Within rSCAN, a neutral La vacancy (10-fold site) in B2 La4 N5 (C2/m, #12) (33-atom host supercell) is found to have an electronic density of states near the Fermi level (within about 0.4 eV) of 0.119 states/eV per atom.
The (110) surface of MoGeO4 (I41md) (4.5 Å film) was studied in PBEsol, where its surface energy σ equals 0.7 J/m2.
Within LDA, Mo6 P1 S7 Sr1 (R-3, #148) (far configuration) is found to have an electronic density of states near the Fermi level (within about 0.4 eV) of 0.510 states/eV per atom.
A (100) slab of Al2 Au1 Zr2 (P4/mbm, #127) (film 19.7 angstroms in thickness) was studied in rVV10 (remark: doubtful: it includes the strain energy of another functional's geometry), where its surface energy σ equals 1.9 J/m2.
A Cl atom occupying a Se lattice site (site 4 of 6) in As1 Ca1 Se3 (P1, #1) (1 of 18 replaced) was studied in PBEsol (remark: doubtful: the cell, or its vacuum, may be too small for this result), where its substitution energy equals -0.7 eV.
An I atom occupying a Te lattice site (site 1 of 2) in S2 Se1 Te1 Zn4 (P3m1, #156) (1 of 8 replaced) was studied in optPBE-vdW, where its computed widest band gap in the vicinity of the Fermi level equals 0.246 eV and its computed energy separation between the highest filled and lowest empty states equals 0.000 eV.
When undoped BaSe3 (P-421m) is measured, the band gap is 1.6 eV (powder, optical absorption edge). A neutral Se vacancy (site 1 of 3) in barium triselenide (Pc, #7) (32-atom host supercell) was studied in PBE0, where its computed widest band gap in the vicinity of the Fermi level equals 2.228 eV and its computed energy separation between the highest filled and lowest empty states equals 2.228 eV.
Na2ZnPH (P21/m) was studied in HSE12, where its computed minimum direct band gap equals 2.773 eV.
Within r2SCAN+SOC, a Sb atom occupying an Ir lattice site in A15 V$_{3}$Ir (1 of 8 replaced) is found to have an electronic density of states near the Fermi level (within about 0.4 eV) of 0.803 states/eV per atom.
Within MACE-MPA-0 (machine-learned potential), LaSn2O6 (I-42m) is found to have a highest zone-center phonon frequency of the computed cell of 683.4 cm⁻¹.
A thin (001)-oriented layer of zirconia (thickness ~8 Å, S replacing the outermost O atoms) was studied in WC, where its E$_{vac}$ − E$_{CBM}$ equals 5.2 eV.
A Bi atom occupying a Nb lattice site in Nb3 Te4 (P6$_{3}$/m, #176) (1 of 12 replaced) was studied in r2SCAN, where its electronic density of states near the Fermi level (within about 0.4 eV) equals 0.424 states/eV per atom.
C1 Sc1 Sn1 Zr1 (P-6m2, #187) was studied in r2SCAN, where its V/N equals 18 Å3/atom.
A neutral Pt vacancy in Pt2CuAl (I4/mmm) (32-atom cell) was studied in AM05, where its electronic density of states near the Fermi level (within about 0.4 eV) equals 0.265 states/eV per atom.
Within r2SCAN, a (010) slab of Al5 Ba1 Zn2 (Immm, #71) (film 11.0 angstroms in thickness) (remark: doubtful) is found to have an electronic density of states near the Fermi level (within about 0.2 eV) of 0.349 states/eV per atom.
Within HSE06, Co4 Zn1 (I4/m, #87) is found to have a computed band gap E$_{g}$ of 0.0 eV.
B2 Hg1 O6 Sn1 (R-3, #148) was studied in DD-RSH-CAM, where its computed widest band gap in the vicinity of the Fermi level equals 5.128 eV and its computed energy separation between the highest filled and lowest empty states equals 5.128 eV.
Within MACE-MPA-0 (machine-learned potential), neutral Ga on the Al site (site 3 of 3) in Al3 Ga2 In3 P8 (Pm, #6) (supercell size: 32 atoms, reference: pure elements) is found to have an energy of formation of 0.4 eV.
A neutral Se vacancy (next to 3 Bi and 2 Sb) in a sheet of Bi2 S3 Sb2 Se3 (30-atom host supercell) was studied in r2SCAN, where its ionisation energy equals 5.3 eV.
Within LDA+SOC, Cu2 Rh1 Sc1 (I4/mmm, #139) is found to have an electronic density of states near the Fermi level (within about 0.2 eV) of 0.327 states/eV per atom and a Fermi-surface average of v$_{F}$ of 4.518 10⁵ m/s.
The (110) surface of YNiF5 (C2/c) (10.1 Å film) was studied in r2SCAN+rVV10 (remark: not the ground state), where its highest spin moment of any atom equals 1.745 Bohr magnetons.
Within r2SCAN, a Fe atom occupying a Mo lattice site (site 3 of 4) in C3 Hf2 Mo2 Si1 (P3m1, #156) (with 25% iron) is found to have an electronic density of states near the Fermi level (within about 0.4 eV) of 0.379 states/eV per atom.
Within r2SCAN, Sb substituting for Ta in Ta2NbN3 (P63/mmc) (1 in 16) is found to have an a of 2.925 Å, a lattice parameter c of 17.72 Å, a ⟨d⟩ from the doped site to its 6 NNs of 2.444 Å and a volumetric strain based on volume per atom of 1.500 %.
Within SCAN+rVV10, Ti substituting for Sc in ScGeTaO6 (P42nm) (1 in 4) is found to have a cell spin magnetic moment of 0.999 Bohr magnetons and a highest spin moment of any atom of 0.659 Bohr magnetons.